Calculations on TaNb3C2N2 (Pmm2) with GGA-PBEsol yield a D(E) averaged from about 0.2 eV below to about 0.2 eV above E_F of 0.538 states/eV per atom. With GGA-PBE, we obtain for lithium aluminate (P41212) (+1.6% biaxial strain in the (001) plane, other dimensions held) an average electron effective mass of 0.46 m_e. With MS2, we obtain for Cr3B4 (Immm) a D(E) averaged from about 0.2 eV below to about 0.2 eV above E_F of 0.556 states/eV per atom. With GGA-PBEsol, we obtain for K6Si2O7 (P21/c) (+1.6% uniaxial strain along [010]) a computed smallest valence-to-conduction band gap at the same k-point of 3.658 eV. With GGA-PBE, we obtain for a sheet of NiO an electron work function of 4.91 eV. Calculations on In2AlP2Sb (I-4m2) (+1.5% biaxial strain in the (001) plane, other dimensions held) with PET-MAD-S 1.6 (machine-learned potential) (remark: without LO-TO splitting) yield a highest phonon wavenumber at q = 0 (without LO–TO splitting) of 371 cm-1. With GGA-PBE, we obtain for Ir3Co (Cmmm) (+0.75% biaxial strain in the (001) plane) a D(E) averaged from about 0.4 eV below to about 0.4 eV above E_F of 1.177 states/eV per atom and a largest local magnetic moment (spin contribution) of 1.463 μB. Calculations on sodium disulfide (P63/mmc) (started as NiAs type) with PET-OMat-S (machine-learned potential) yield an energy per atom referenced to the P63/mmc structure of 418.1 meV/atom. With r²SCAN, we obtain for TiNbAlC (P-3m1) (+3.6% uniaxial strain along [0001], other dimensions held) a mean nearest-neighbour distance of 2.354 Å, a minimum first-shell distance around Ti of 2.124 Å and a distance from Ti to its farthest first-shell neighbor of 2.124 Å. Calculations on ordered Sn0.2Si0.8 (R3m) (on the lattice of GeSi4) with optB88-vdW yield a computed energy gap of 0.00 eV. Calculations on BaTa3O6 (R3m) with r²SCAN yield a volume per atom of 12.4 Å3/atom. With AIREBO (force field), we obtain for a sheet of carbon (+1% uniaxial strain in its plane, at right angles to a shortest lattice vector, other dimensions held) a min. optical phonon freq. at Γ (imag. as negative) of 514.0 cm-1. Calculations on Mo2Ti2CN3 (P3m1) with MACE-MPA-0 (machine-learned potential) (remark: without LO-TO splitting) yield a highest phonon wavenumber at q = 0 (without LO–TO splitting) of 552 cm-1. With r²SCAN, we obtain for NbVO5 (Cm) (-1.2% biaxial strain in the (001) plane) a distance from O to its farthest first-shell neighbor of 2.167 Å and a strain perpendicular to the (001) plane of 1.481 %. Calculations on RuCo4Ni2 (Cm) (-1.6% biaxial strain in the (010) plane) with GGA-PBEsol yield a net magnetic moment μ of 0.96 Bohr magnetons per atom. With r²SCAN, we obtain for TiSi3O8 (C2/m) (on the lattice of GeSi3O8) (remark: doubtful) an average electron effective mass of 2.39 m_e. Calculations on YAlPAs (R3m) with GGA-PBEsol yield a min. optical phonon freq. at Γ (imag. as negative) of 35.26 cm-1, a mean electronic dielectric constant ε_∞ of 9.416 and a directionally averaged long-wavelength refractive index of 3.069. With GGA-PBEsol, we obtain for SnOS (P213) a density of 5.923 g/cc. Experiment gives SnOS (phase not stated) a density of 5.31 g/cm³ (experimental, not X-ray). With GGA-PBEsol, we obtain for MoPAs (Cm) a volume per atom of 15.5 Å3/atom. Calculations on ordered Sc0.5Ga0.5N (P-4m2) with RPBE yield a computed energy gap of 1.89 eV. With DFT-LDA, we obtain for lithium hafnate (C2/m) a volume per atom of 10.1 Å3/atom. Calculations on HfSSe (P3m1) with HSE yield a computed smallest valence-to-conduction band gap at the same k-point of 1.782 eV. Calculations on a sheet of ReSSe with GGA-PBE yield a D(E) averaged from about 0.2 eV below to about 0.2 eV above E_F of 0.529 states/eV per atom. With PET-OMat-S (machine-learned potential), we obtain for Cu2S (P43212) (-1% uniaxial strain along [110]) a volume per atom of 14.7 Å3/atom. Measurements on unstrained Cu2S (P43212) find a volume of 15.02 Å³/atom (diffraction).